orthorhombic GaCsO2 (space group Cmce) by r2SCAN meta-GGA => electron mass (along a) 0.36 m_e, electron mass (along b) 0.39 m_e, electron mass (along c) 0.41 m_e
monoclinic Cu2IBr3 (space group Pm) by r²SCAN+rVV10 => electron density of states mass 8.3 m_e, effective density of conduction states at 300 K 6e+20 per cm³, distance to the next conduction band of its spin 0.01 eV, hole mass 1.3 m_e, hole density of states mass 4.0 m_e, effective density of valence states at 300 K 2e+20 per cm³
HfZr2Si2 (space group P4/mbm) by r2SCAN meta-GGA => states at the Fermi level 0.72 per eV per atom
tetragonal Ga3Au4Ca2Sb (space group P-4m2) by r2SCAN meta-GGA => mean Bader charge (Ca) 1.48 e, mean Bader charge (Au) -1.02 e, mean Bader charge (Ga) 0.36 e, mean Bader charge (Sb) 0.06 e
triclinic AuPdF6 (space group P-1) by r2SCAN meta-GGA => magnetic moment 0.00 μB/atom
NbAs (space group Pnma) by r2SCAN meta-GGA => field gradient Vzz (Nb) 3.09 ×10²¹ V/m², field gradient's asymmetry (Nb) 0.79, quadrupole coupling size (Nb) 23.9 MHz, highest NQR line (Nb) 3.77 MHz, field gradient Vzz (As) -6.32 ×10²¹ V/m², field gradient's asymmetry (As) 0.68
CsVO2(SeO3) (space group P21) by r2SCAN meta-GGA => elastic constant (C46) -3.4 GPa
Pd5SbSe (space group P4/mmm) by r2SCAN meta-GGA => nearest neighbours (Pd–Se) 2.58 Å, nearest neighbours (Pd–Pd) 2.81 Å, nearest neighbours (Pd–Sb) 2.81 Å
tetragonal germanium monosulfide (GeS) (space group P4_2/mnm) by r2SCAN meta-GGA => volume 20.9 Å³/atom [observed: GeS (Pnma): volume 20.48 Å³/atom (diffraction)]
Pa2Ir6B (space group Fm-3m) by r2SCAN meta-GGA => nearest neighbours (Ir–B) 2.13 Å, nearest neighbours (Pa–Ir) 2.93 Å
orthorhombic TaTiSi (space group Fddd) by r2SCAN meta-GGA => mean Bader charge (Ti) 1.17 e, mean Bader charge (Ta) 0.31 e, mean Bader charge (Si) -1.48 e
tetragonal Ba2H2Po (space group I4/mmm) by r²SCAN+rVV10 => formation energy -1.16 eV/atom
trigonal RuTlRbBr6 (space group P312) by r²SCAN+rVV10 => field gradient Vzz (Rb) -2.72 ×10²¹ V/m², field gradient's asymmetry (Rb) 0.00, quadrupole coupling size (Rb) 8.79 MHz, highest NQR line (Rb) 4.40 MHz, field gradient Vzz (Tl) 9.52 ×10²¹ V/m², field gradient's asymmetry (Tl) 0.00
tetragonal SnPd15Mg4 (space group P4/mmm) by r2SCAN meta-GGA => colour CIELAB (L*) 82, colour CIELAB (a*) 0.00, colour CIELAB (b*) -2, colour CIELAB (C*) 2
orthorhombic Ba2Sb2O5 (space group Pnma) by r2SCAN meta-GGA => mean Bader charge (Ba) 1.62 e, mean Bader charge (Sb) 1.77 e, mean Bader charge (O) -1.36 e
monoclinic NiCu2GeO4 (space group P2/m) by r²SCAN+U => gap slope with pressure 21.4 meV/GPa, calculated gap slope with log volume -3.44 eV, calculated least direct gap slope with log volume -3.85 eV, log moment slope with log volume 0.02, hydrostatic bulk modulus 161 GPa